DFT results

Calculations on As$_{4}$Te$_{5}$ (P2$_{1}$/m, #11) (P = 1 GPa) with HSE06+D3 yield a length of lattice vector a of 7.812 angstrom, a unit-cell parameter b of 8.563 angstrom, a c-axis length of 8.543 angstrom, a crystal density of 5.565 g/cm^3, an average nearest-neighbour interatomic distance of 2.566 angstrom and a shortest As nearest-neighbour distance of 2.485 angstrom.
With r2SCAN meta-GGA, we obtain for In3PAsSb (Pm) a length of lattice vector a of 7.590 angstrom, a unit-cell parameter b of 4.375 angstrom, a c-axis length of 10.71 angstrom, a crystal density of 5.341 g/cm^3, an average nearest-neighbour interatomic distance of 2.625 angstrom and a lattice parameter β (conventional cell) of 90.08 degrees.
With DFT (PBEsol), we obtain for RhBO$_{3}$ (R$\bar{3}$c, #167) a length of lattice vector a of 4.640 angstrom, a c-axis length of 14.28 angstrom, a crystal density of 6.051 g/cm^3 and an average nearest-neighbour interatomic distance of 1.508 angstrom. Experimentally, RhBO3 (R-3c) has a = 4.615, c = 14.349 Å (calcite).
Calculations on HfZrTi2Se2Te6 (Pm) with rev-vdW-DF2 yield a length of lattice vector a of 6.581 angstrom, a unit-cell parameter b of 3.784 angstrom, a c-axis length of 13.01 angstrom, a crystal density of 6.607 g/cm^3, an average nearest-neighbour interatomic distance of 2.701 angstrom and a lattice parameter β (conventional cell) of 90.03 degrees.
With HSE06+D3, we obtain for Ta$_{2}$Se$_{5}$ (Pmmn, #59) ((001) biaxial strain, ε = -2%) a length of lattice vector a of 4.634 angstrom, a unit-cell parameter b of 14.83 angstrom, a c-axis length of 6.608 angstrom, a crystal density of 5.532 g/cm^3, an average nearest-neighbour interatomic distance of 2.369 angstrom and a shortest Ta nearest-neighbour distance of 2.247 angstrom.
Calculations on γ-SeO$_{2}$ with r²SCAN+D3(BJ) yield a length of lattice vector a of 5.083 angstrom, a unit-cell parameter b of 4.496 angstrom, a c-axis length of 14.68 angstrom, a crystal density of 4.395 g/cm^3, an average nearest-neighbour interatomic distance of 1.691 angstrom and a shortest O nearest-neighbour distance of 1.631 angstrom. Experimentally, SeO2 (downeyite, P42/mbc) has a density of 4.161 g/cm³ (X-ray).
With r2SCAN meta-GGA, we obtain for TaB (Cmcm, #63) ((001) biaxial strain, ε = +0.5%) a length of lattice vector a of 3.298 angstrom, a unit-cell parameter b of 8.736 angstrom, a c-axis length of 3.148 angstrom, a crystal density of 14.04 g/cm^3, an average nearest-neighbour interatomic distance of 2.143 angstrom and a shortest Ta nearest-neighbour distance of 2.400 angstrom. As measured, TaB (Cmcm) has a = 3.279, b = 8.67, c = 3.155 Å (polycrystal, X-ray diffraction, on the paper's own axes). As measured, unstrained TaB (orthorhombic, Cmcm) has a density of 14.2 g/cm³ (298 K).
Calculations on ZrSe$_{2}$O$_{6}$ (P$\bar{3}$m1, #164) ((0001) biaxial strain, ε = +1.5%) with r²SCAN+D3(BJ) yield a length of lattice vector a of 5.644 angstrom, a c-axis length of 5.163 angstrom, a crystal density of 4.025 g/cm^3, an average nearest-neighbour interatomic distance of 1.739 angstrom, a shortest O nearest-neighbour distance of 1.696 angstrom and a d$_{max}$ from O to its first coordination shell of 1.696 angstrom. When unstrained ZrSe2O6 (phase not stated) is measured, the density is 4.3 g/cm³.
With r2SCAN meta-GGA, we obtain for RhSn$_{4}$ (P3$_{1}$21, #152) ((11$\bar{2}$0) biaxial strain, ε = -1%) a length of lattice vector a of 6.798 angstrom, a c-axis length of 8.567 angstrom, a crystal density of 8.316 g/cm^3, an average nearest-neighbour interatomic distance of 2.749 angstrom, a shortest Sn nearest-neighbour distance of 2.708 angstrom and a d$_{max}$ from Sn to its first coordination shell of 3.360 angstrom. Experiment gives unstrained RhSn4 (P3121) a = 6.774, c = 8.614 Å (single crystal, single-crystal X-ray diffraction).
With r2SCAN meta-GGA, we obtain for InGa3P2Sb2 (Cmm2) (P1 order) a length of lattice vector a of 8.355 angstrom, a unit-cell parameter b of 8.355 angstrom, a c-axis length of 5.894 angstrom, a crystal density of 5.081 g/cm^3 and an average nearest-neighbour interatomic distance of 2.497 angstrom.
Calculations on CoAuAgSn$_{2}$ (P3m1, #156) (AFM, alternating (0001) planes) with DFT (PBEsol) yield a length of lattice vector a of 4.350 angstrom, a c-axis length of 5.664 angstrom, a crystal density of 10.75 g/cm^3 and an average nearest-neighbour interatomic distance of 2.666 angstrom.
With DFT (PBEsol), we obtain for CrZrN2 (C2/m) (spins parallel) a length of lattice vector a of 10.22 angstrom, a unit-cell parameter b of 3.101 angstrom, a c-axis length of 5.226 angstrom, a crystal density of 6.946 g/cm^3 and an average nearest-neighbour interatomic distance of 2.079 angstrom.
Calculations on Cu$_{6}$Ge (R$\bar{3}$m, #166) with r2SCAN meta-GGA yield a length of lattice vector a of 4.076 angstrom, a c-axis length of 17.51 angstrom, a crystal density of 8.975 g/cm^3 and an average nearest-neighbour interatomic distance of 2.468 angstrom.
Calculations on NiPd$_{2}$Sn$_{4}$ (Cm, #8) ((010) biaxial strain, ε = -1.5%) with r2SCAN meta-GGA yield a length of lattice vector a of 12.45 angstrom, a unit-cell parameter b of 4.244 angstrom, a c-axis length of 5.330 angstrom, a crystal density of 9.098 g/cm^3, an average nearest-neighbour interatomic distance of 2.676 angstrom and a shortest Ni nearest-neighbour distance of 2.650 angstrom.
With DFT (PBEsol), we obtain for Mg3CdF8 (Cmmm) (+1.5% biaxial strain in the (100) plane) a length of lattice vector a of 6.634 angstrom, a unit-cell parameter b of 6.871 angstrom, a c-axis length of 6.445 angstrom, a crystal density of 3.814 g/cm^3, an average nearest-neighbour interatomic distance of 2.021 angstrom and a shortest Mg nearest-neighbour distance of 1.967 angstrom.
With r2SCAN meta-GGA, we obtain for Cs$_{2}$TiF$_{2}$Br$_{4}$ (C2/m, #12) a length of lattice vector a of 12.74 angstrom, a unit-cell parameter b of 7.580 angstrom, a c-axis length of 7.563 angstrom, a crystal density of 3.781 g/cm^3, an average nearest-neighbour interatomic distance of 2.442 angstrom and a lattice parameter β (conventional cell) of 126.1 degrees.
With DFT (PBEsol), we obtain for V$_{5}$MnFe$_{4}$ (P4/mmm, #123) ((001) biaxial strain, ε = +1.5%) a length of lattice vector a of 2.880 angstrom, a c-axis length of 13.93 angstrom, a crystal density of 7.658 g/cm^3, an average nearest-neighbour interatomic distance of 2.464 angstrom, a shortest Fe nearest-neighbour distance of 2.462 angstrom and a d$_{max}$ from Fe to its first coordination shell of 2.477 angstrom.
Calculations on Sc2ZnSb4 (P-4m2) (+0.8% biaxial strain in the (001) plane) with r2SCAN meta-GGA yield a length of lattice vector a of 4.210 angstrom, a c-axis length of 9.662 angstrom, a crystal density of 6.229 g/cm^3, an average nearest-neighbour interatomic distance of 2.871 angstrom, a shortest Sb nearest-neighbour distance of 2.643 angstrom and a d$_{max}$ from Sb to its first coordination shell of 3.145 angstrom.
Calculations on coronene (C$_{24}$H$_{12}$) (P = 3 GPa) with r²SCAN+D3(BJ) yield a length of lattice vector a of 9.541 angstrom, a unit-cell parameter b of 4.452 angstrom, a c-axis length of 14.80 angstrom, a crystal density of 1.686 g/cm^3, an average nearest-neighbour interatomic distance of 1.191 angstrom and a shortest C nearest-neighbour distance of 1.076 angstrom. In the lab, C24H12 (P21/c) shows a = 10.085, b = 4.691 Å (single crystal, 295 K, single-crystal X-ray diffraction, on the paper's own axes).
Calculations on NbNi$_{7}$ (P$\bar{6}$m2, #187) with r2SCAN meta-GGA yield a length of lattice vector a of 5.048 angstrom, a c-axis length of 4.077 angstrom, a crystal density of 9.299 g/cm^3 and an average nearest-neighbour interatomic distance of 2.475 angstrom.
With HSE06+D3, we obtain for BI$_{3}$ (P6$_{3}$/m, #176) a length of lattice vector a of 7.241 angstrom, a crystal density of 3.719 g/cm^3, an average nearest-neighbour interatomic distance of 2.112 angstrom, a shortest I nearest-neighbour distance of 2.112 angstrom and a d$_{max}$ from I to its first coordination shell of 2.112 angstrom. Experimentally, it has a = 6.991, c = 7.364 Å and a density of 3.96 g/cm³ (298 K).
Calculations on CO2 (Cmce) (at 0.5 GPa) with r²SCAN+rVV10 yield a length of lattice vector a of 5.202 angstrom, a crystal density of 1.878 g/cm^3, an average nearest-neighbour interatomic distance of 1.160 angstrom, a shortest C nearest-neighbour distance of 1.160 angstrom and a d$_{max}$ from C to its first coordination shell of 1.160 angstrom. Measurements on CO2 (solid, Pa-3) at ambient pressure find a density of 1522 kg/m³, or 1.522 g/cm³ (213 K).
With r2SCAN meta-GGA, we obtain for Mg$_{2}$Ni$_{3}$As (R$\bar{3}$m, #166) a length of lattice vector a of 4.996 angstrom, a c-axis length of 11.17 angstrom, a crystal density of 6.181 g/cm^3 and an average nearest-neighbour interatomic distance of 2.483 angstrom.
With r2SCAN meta-GGA, we obtain for Sc$_{5}$Sb$_{4}$S (Immm, #71) (uniaxial [010] strain of -0.8%) a length of lattice vector a of 4.051 angstrom, a unit-cell parameter b of 5.751 angstrom, a c-axis length of 20.48 angstrom, a crystal density of 5.177 g/cm^3, an average nearest-neighbour interatomic distance of 2.836 angstrom and a shortest Sb nearest-neighbour distance of 2.876 angstrom.